Formula & Symmetry & System & Method & Remark & Result & observed \\
\hline
NaCd$_{11}$(CN$_{2}$)$_{12}$ & C2/m & - & B3LYP & - & calculated energy gap 0.00 eV & - \\
ZrPd & Cmcm & - & r²SCAN & - & formation energy -0.68 eV per atom & ZrPd (Cm): formation enthalpy = -122.6 kJ/mol (high-temperature mixing calorimetry at 1400 K) \\
Li2CaGeO4 & I-42m & - & r²SCAN & - & depth of the in-gap state of the self-trapped hole 2.09 eV; STH binding energy 0.67 eV & - \\
CaZnO$_{2}$ & Pnma & - & r²SCAN & - & hydrogenic donor ionization energy E$_{D}$ 18.4 meV; orbit radius of a donor electron in the hydrogenic model 20.1 angstrom; static dielectric constant for point-charge screening 19.3 & - \\
DyCoSi & Pnma & - & r²SCAN & - & formation energy -0.69 eV per atom & - \\
ZrTiPd & P4/nmm & - & r2SCAN+rVV10 & - & ρ$_{calc}$ 7.64 g/cm³; E$_{hull}$ (compound itself excluded from the hull) 21 meV/atom; cohesion energy 5.56 eV per atom; total density of states (TDOS) at E$_{F}$ 0.82 per eV per atom & - \\
CdZn$_{4}$S$_{5}$ & P3m1 & - & r2SCAN+rVV10 & - & magnetic moment 0.00 μB per atom & - \\
CaMgTi$_{2}$O$_{6}$ & R3 & - & HSE & - & calculated energy gap 5.33 eV & - \\
As$_{4}$Se$_{4}$ & P2$_{1}$/c & - & r2SCAN+D4 & - & formation energy -0.11 eV per atom & formation enthalpy = -154 kJ/mol, or -0.2 eV/atom (monoclinic, 298.15 K) \\
Ba$_{24}$Nb$_{15}$O$_{60}$(SO$_{4}$) & R3m & - & r²SCAN & - & magnetic moment 0.00 μB per atom & - \\
Pd5B & P21/c & (021) surface & RPBE & - & E$_{surf}$ 1.21 J m⁻² & - \\
LiHf$_{3}$N$_{4}$(001) & I4/mmm & - & r²SCAN & - & E$_{surf}$ 1.48 J m⁻² & - \\
Ti$_{10}$Ga$_{3}$Sb$_{3}$(10$\bar{1}$0) & P$\bar{6}$2m & - & learned potential, on a structure that it relaxed and DFT didn't & - & CO adsorption energy from a machine learning potential (structure relaxed with that potential, not DFT) -2.08 eV & - \\
Mg$_{3}$MoO$_{6}$(11$\bar{2}$0) & R$\bar{3}$ & - & band alignment (HSE06, as a correction to r2SCAN+rVV10) & from the mean of two faces 0.6 eV apart; about 0.7 eV more on a face of like energy & E$_{CBM}$ − E$_{CBM}$(CdTe) for the most stable facet in HSE06 0.46 eV & - \\
monoclinic Sb$_{3}$Se$_{6}$Sm & #11 & (10$\bar{2}$) surface plane & r2SCAN+rVV10 & - & E$_{surf}$ 0.28 J m⁻² & - \\
Sr$_{2}$Fe$_{2}$Ge$_{2}$N & C2/m & - & r²SCAN & - & magnetic moment 0.00 μB per atom & - \\